First-principles data

- LiMgTlF4 [I4mm, no. 107]: SevenNet-l3i5 (machine-learned potential) (remark: without LO-TO splitting) ω_max(Γ) 512 1/cm
- KNa2TlBrCl3 [Pm, no. 6]: SevenNet-0 (machine-learned potential) (remark: without LO-TO splitting) ω_max(Γ) 154 1/cm
- CdO (cadmium oxide) [P63/m, no. 176]: GGA-PBEsol (remark: without LO-TO splitting) ω_max(Γ) 536 1/cm; vs experiment: CdO (rocksalt, Fm-3m): highest zone-centre phonon = 262 cm⁻¹ (infrared measurements)
- Rb2NaAgTiTe4 [C222, no. 21]: MACE-MPA-0+D3(BJ) (machine-learned potential) (remark: without LO-TO splitting) ω_max(Γ) 272 1/cm
- RbIrTe2 [P-3m1, no. 164]: r²SCAN (remark: without LO-TO splitting) ω_max(Γ) 177 1/cm
- EuAgSeF [P4/nmm], +3% uniaxial strain along [110]: r²SCAN (remark: without LO-TO splitting) ω_max(Γ) 282 1/cm
- W3Te4 [P63/m, no. 176], +1.5% uniaxial deformation along [1-100]: r²SCAN (remark: without LO-TO splitting) ω_max(Γ) 207 1/cm
- Sc2Ni2Si [Immm, no. 71], -2.25% equibiaxial strain in (001): SevenNet-l3i5 (machine-learned potential) (remark: without LO-TO splitting) ω_max(Γ) 433 1/cm